Computed values

| Compound | Symmetry | System | Functional | Remark | Result | experimental value |
|---|---|---|---|---|---|---|
| Pd2GeSi | Pmn21, no. 31 | - | GGA-PBE | - | N(E) within ~0.2 eV of E_F 0.288 states/eV per atom | - |
| InTe | I4/mcm | +3% biaxial strain in the (001) plane, other dimensions held | LDA | - | E(ε) − E(0) 10.31 meV/atom; average of the two in-plane principal stresses (tension taken as positive) 1.721 GPa | - |
| Mo4SSe7 | Cm | at 1 GPa | PBE+D3(BJ) | - | harmonic mean of the directional hole effective masses 0.866 m_e | - |
| Ga2AsCl | Pmn21, no. 31 | biaxially strained by +2% in the (001) plane | GGA-PBEsol | - | atomic volume 26.5 A^3/atom | - |
| Mg3F2Br4 | I4/mmm, no. 139 | biaxially strained by -1.2% in the (001) plane | PET-MAD-S 1.6 (machine-learned potential) | - | E(ε) − E(0) 1.490 meV/atom; average of the two in-plane principal stresses (tension taken as positive) -0.852 GPa | - |
| NbRu2Ir | Fm-3m | - | LDA | - | N(E) within ~0.2 eV of E_F 2.037 states/eV per atom; Fermi velocity averaged over the Fermi surface 2.340 10⁵ m/s | - |
| AsMn2SbO6 | R3m, no. 160 | biaxially strained by +1.5% in the (0001) plane | GGA-PBEsol | - | N(E) within ~0.2 eV of E_F 0.154 states/eV per atom; degree of spin polarisation around E_F 100 %; maximum spin magnetic moment on a single atom 3.709 μB | - |
| CrMnO4 | Cmmm, no. 65 | - | SevenNet-0 (machine-learned potential) | - | lowest optical phonon frequency at Γ (imaginary shown as negative) 76.48 1/cm | - |
| wurtzite MgTe | - | biaxially strained by -3% in the (10-10) plane | r²SCAN+SOC | - | harmonic mean of the directional hole effective masses 0.450 m_e | - |
| LiNiSn2O6 | C2/c, no. 15 | - | PBE+U | - | formation energy per atom -1.73 eV per atom | - |
| C-type Y2O3 | - | - | GGA-PBEsol | - | atomic volume 14.7 A^3/atom | volume = 14.89 Å³/atom (diffraction) |
| ZrNbN2 | P-6m2, no. 187 | ε_[11-20] = +1.5%, uniaxial | PW91 | - | N(E) within ~0.2 eV of E_F 0.412 states/eV per atom; Fermi velocity averaged over the Fermi surface 4.115 10⁵ m/s | - |
| CoFe2Ni | Pmm2 | on the lattice of CoPd2Ni | GGA-PBE | - | ⟨d_NN⟩ 2.599 Å; avg. NN distance at the Fe site (12 neighbors) 2.668 Å | - |
| Ag2Te | Cmce, no. 64 | - | WC | doubtful: it includes the strain energy of another functional's geometry | E − E(P21/c) 61.19 meV/atom | - |
| GeSi3 | P3m1, no. 156 | - | MACE-MPA-0 (machine-learned potential) | without LO-TO splitting | highest optical phonon frequency at Γ 399 1/cm | Si0.75Ge0.25 (diamond-type random alloy, Fd-3m): highest zone-centre phonon = 502 cm⁻¹ (film, 300 K, Raman scattering) |
| TaMoN2 | P-6, no. 174 | - | GGA-PBEsol | - | N(E) within ~0.4 eV of E_F 0.515 states/eV per atom | - |